First-principles data

With r²SCAN+D4, we obtain for Ca2Mg3Al in R-3m a formation energy of -0.14 eV/atom.

Calculations on HgZrF6 in R-3 with GGA-PBEsol (remark: doubtful: the cell is unstable against strain in DFT) yield a bulk modulus B0 of 5 GPa.

With GGA-PBEsol, we obtain for NbTaMo4 in Cmmm, no. 65 a density of electronic states g(E) within roughly 0.2 eV on either side of the Fermi level of 0.444 states/eV per atom, a modulus of rigidity (Hill average) of 110.7 GPa, a Young's modulus E in the Hill approximation of 289.9 GPa, a direction-averaged Drude plasma frequency of 7.107 eV, a direction-averaged ρλ of 8.672 10⁻¹⁶ Ω m² and a Poisson's ratio (Voigt–Reuss–Hill average) of 0.309.

Calculations on Ca2Y2AgAuTe6 in Amm2, no. 38 (-2% biaxial strain in the (001) plane) with r²SCAN yield a wavenumber of the lowest-lying optical phonon at the Brillouin zone centre (negative if imaginary) of 13.78 cm⁻¹.

With RS-DDH, we obtain for InS in Pnnm, no. 58 (+1% biaxial strain in the (100) plane, other dimensions held) a computed Eg of 2.15 eV. In the lab, unstrained InS (β, orthorhombic, Pnnm) shows a band gap of 2.07 eV (indirect).

With N12, we obtain for BaSb2O6 in Pbam a bulk modulus B0 of 135 GPa.

With PET-OMAD-S (machine-learned potential), we obtain for t-HfO2 (at 5 GPa) (remark: without LO-TO splitting) a highest-frequency Γ mode without LO–TO splitting of 669 cm⁻¹. In experiments on HfO2 (P21/c) at ambient pressure, the highest zone-centre phonon is 773 cm⁻¹ (Raman scattering).

With HSE, we obtain for HfZrPtTe4S2 in Cm, no. 8 a density of electronic states g(E) within roughly 0.4 eV on either side of the Fermi level of 0.230 states/eV per atom.

Calculations on MgHgS2 in R3m with PBEsol+D3(BJ) yield an average electron effective mass of 0.11 m_e.

With HISS, we obtain for V2MoWO10 in P-4, no. 81 (remark: not the ground state) a largest atomic spin magnetic moment of 0.785 Bohr magnetons.

Calculations on WV3C4 in Amm2, no. 38 with GGA-PBEsol yield a formation energy of 0.21 eV/atom.

Calculations on ZrSSe in P3m1, no. 156 (+1% biaxial strain in the (0001) plane) with r²SCAN+D3(BJ) yield an energy relative to the unstrained structure of 2.154 meV/atom and a mean in-plane stress σ∥ (positive = tensile) of 1.472 GPa.